Compound, Symmetry, Case, Method, Remark, Result, experimental value
NaIn(TeO3)2, Pbca, on the r2SCAN structure, PBE0, -, computed direct band gap 5.07 eV, -
B2 LaAg, -, -, optB86b-vdW, -, unit-cell edge length a 3.781 Å, "a = 3.792 Å (1.8 K, neutron diffraction)"
Zr3Al intermetallic, Pm-3m, -, AM05, -, bulk modulus 106 GPa, -
rock-salt NaCl, -, -, DFT (PBE), "of the electrons alone, at long wavelengths", RI 1.57; linear birefringence 0.000, "refractive index 1.544 (rocksalt, white light)"